First-principles data

Crystal  Symmetry  Method  Volume [Å³/atom]  experimental value
Sn₂Ge₂S₃Se₅  #6  r²SCAN+rVV10  23.6  -
MgYNi₂Si₂  #164  r²SCAN  15.6  -
BiO2  C2/c  PBEsol  14.1  volume = 13.98 Å³/atom (diffraction)
Pt4MgGa5  Cm  HSE06  16.6  -
Ba₄AlInSn₂As₂  #6  PBEsol  35.6  -
V₂S  #129  r²SCAN+D3(BJ)  13.9  -
Al5AsSb4  Imm2  HSE06  28.0  -
ScTa₄Fe₅  #123  CHGNet 0.3.0 (machine-learned potential)  14.4  -
Pt₂CoNiGa₂  #2  PET-OMat-S (machine-learned potential)  13.7  -
CaLa₅Au₆  #71  PBEsol  25.3  -
Sr₂UNiO₆  #225  PBEsol  13.3  -
Ti₄Ag₃Au₅  #44  PET-OMat-S (machine-learned potential)  17.6  -